Calculated properties

We ran r2SCAN-L on MnAu5 (Pmmn) (without spin polarization) and found that its calculated E_g is 0.00 eV.
We ran LDA+U on FeO (P63/mmc) (spins parallel) and found that its calculated E_g is 0.00 eV.
We ran HSE06+D3 on CH3GeNO (Pnma) (under an applied pressure of 2 GPa) and found that its calculated E_g is 6.52 eV.
When MgZn5S4Se2 (P3m1) (at 2 GPa) is calculated with hybrid DFT (HSE06), the calculated E_g is 2.82 eV.
We ran hybrid DFT (HSE06) on Ga3As2Se (P-3m1) and found that its calculated E_g is 0.00 eV.
When LaCuAl4Ge2 (R-3m) is calculated with DFT (r2SCAN), the calculated E_g is 0.00 eV.
When stannite copper cadmium germanium selenide (I-42m) is calculated with hybrid DFT (HSE06), the calculated E_g is 0.86 eV. When it is measured, the optical gap is 1.2 eV (taken as a direct gap, at 300 K, from a Tauc plot of absorption, on a single crystal).
We ran TM on RuAuF6 (R-3) (remark: doubtful: the gap is so narrow that the bands may be crossed or inverted) and found that its calculated E_g is 0.12 eV.
When Pt4Pd4Ga (I4/mmm) (lattice fixed to that of Pt4Ni4Ga) is calculated with HSEsol, the calculated E_g is 0.00 eV.
We ran DFT (r2SCAN) on CrPtF6 (P-1) (no spin) (remark: doubtful: so small a gap may close between the k-points) and found that its calculated E_g is 0.07 eV.
We ran hybrid DFT (HSE06) on BaTiSe3 (barium titanium selenide) (I4/mcm) (lattice fixed to that of BaZrSe3) and found that its calculated E_g is 0.63 eV. In the lab, unstrained BaTiSe3 (P31c) shows a band gap of 0.2 eV (lowest absorption edge in polarised infrared transmission).
When Cr3Ni (Pm-3n) is calculated with PBEsol+DMFT, the calculated E_g is 0.00 eV.
We ran DFT-PBEsol on SrPdBi2O6 (R3) and found that its calculated E_g is 0.96 eV.
We ran PBEsol+DMFT on Mg2Mn2S3Se (Cm) (under uniaxial strain of +3% in the [001] direction) and found that its calculated E_g is 2.54 eV.
When Co2PtPd (P4/mmm) (FM spin arrangement) is calculated with LDA+SOC, the calculated E_g is 0.00 eV.
We ran RS-DDH on ZrSn2PtS8 (P3m1) and found that its calculated E_g is 1.27 eV.
We ran r2SCAN0 on ZrMo2O8 (zirconium molybdate) (P-3m1) (under an applied pressure of 4.5 GPa) and found that its calculated E_g is 5.44 eV.
When Ga4SnSb2Te (Fmm2) (atomic ordering with Fmm2 symmetry) is calculated with mBEEF, the calculated E_g is 0.00 eV.
We ran DFT (r2SCAN) on Sn7STe6 (C2/m) (remark: doubtful: the gap is so narrow that the bands may be crossed or inverted) and found that its calculated E_g is 0.06 eV.
We ran LDA+SOC on BaNbS3 (Pm-3m) and found that its calculated E_g is 0.00 eV.
We ran SCAN+rVV10 on CaGa4O7 (C2/c) and found that its calculated E_g is 3.11 eV.
We ran DFT (r2SCAN) on Ni2AgCu3 (P4/mmm) and found that its calculated E_g is 0.00 eV.
We ran HSE06+D3 on C3H9ClSi (P21/m) (+3% biaxial strain in the (100) plane, other dimensions held) and found that its calculated E_g is 7.13 eV.
When GaAl2Sb3 (P6_3mc) is calculated with PBEsol+D3(BJ), the calculated E_g is 0.38 eV.